Simulation summary

Sr-Ir-Cu-Zn compound SrIrCuZn (space group R3m) by r2SCAN meta-GGA (remark: without LO-TO splitting) => highest phonon wavenumber at q = 0 (without LO–TO splitting) 239 cm^-1
Cs₂RbTlPd₂S₄ (space group Cm), +2.25% shear strain between [001] and [010] by GGA-PBEsol (remark: without LO-TO splitting) => highest phonon wavenumber at q = 0 (without LO–TO splitting) 323 cm^-1
Ag-Rh compound Ag₂Rh₅ (space group I4/mmm), +1% uniaxial strain along [001] by r2SCAN meta-GGA (remark: without LO-TO splitting) => highest phonon wavenumber at q = 0 (without LO–TO splitting) 229 cm^-1
Ca-Ni-Ag compound CaNiAg₄ (space group P-6m2) by SevenNet-0 (machine-learned potential) (remark: without LO-TO splitting) => highest phonon wavenumber at q = 0 (without LO–TO splitting) 219 cm^-1
WAlS₄ (tungsten aluminum sulfide) (space group Cmmm) by PET-OMAD-S (machine-learned potential) (remark: without LO-TO splitting) => highest phonon wavenumber at q = 0 (without LO–TO splitting) 435 cm^-1
Au-Pt-Zn compound AuPt₂Zn (space group I-4m2), -2% biaxial strain in the (001) plane by r2SCAN meta-GGA (remark: without LO-TO splitting) => highest phonon wavenumber at q = 0 (without LO–TO splitting) 175 cm^-1
MgHgS2 (space group Pmn21), on the lattice of MgHgSe2 by DFT-LDA (remark: without LO-TO splitting) => highest phonon wavenumber at q = 0 (without LO–TO splitting) 303 cm^-1
Sn₃Te₂Se (space group P-3m1) by HSE06 hybrid DFT (remark: without LO-TO splitting) => highest phonon wavenumber at q = 0 (without LO–TO splitting) 144 cm^-1
Mg-Cu-Sn compound MgCu₂Sn (space group Fm-3m) by GGA-PBEsol (remark: without LO-TO splitting) => highest phonon wavenumber at q = 0 (without LO–TO splitting) 236 cm^-1
SiO2 (space group C2) by GGA-PBEsol (remark: without LO-TO splitting) => highest phonon wavenumber at q = 0 (without LO–TO splitting) 1174 cm^-1; vs experiment: SiO2 (P42/mnm): highest zone-centre phonon = 966.2 cm⁻¹ (Raman)
In₂GaAsBi₂ (space group I-4m2), on the lattice of In2GaAsSb2 by DFT-LDA (remark: without LO-TO splitting) => highest phonon wavenumber at q = 0 (without LO–TO splitting) 221 cm^-1
VMoNbS₆ (vanadium molybdenum niobium sulfide) (space group Cm), +2% biaxial strain in the (001) plane by rVV10 (remark: without LO-TO splitting) => highest phonon wavenumber at q = 0 (without LO–TO splitting) 383 cm^-1
CdScSbTe (space group R3m) by GGA-PBEsol (remark: without LO-TO splitting) => highest phonon wavenumber at q = 0 (without LO–TO splitting) 226 cm^-1
layered perovskite K₂SrTa₂O₇, at 6 GPa by GGA-PBEsol (remark: without LO-TO splitting) => highest phonon wavenumber at q = 0 (without LO–TO splitting) 823 cm^-1
In₃Al₂P₂Sb₃ (space group R3m), +3% biaxial strain in the (0001) plane, other dimensions held by r2SCAN meta-GGA (remark: without LO-TO splitting) => highest phonon wavenumber at q = 0 (without LO–TO splitting) 405 cm^-1
BeGaAlSe4 (space group I-4) by r²SCAN+D3(BJ) (remark: without LO-TO splitting) => highest phonon wavenumber at q = 0 (without LO–TO splitting) 488 cm^-1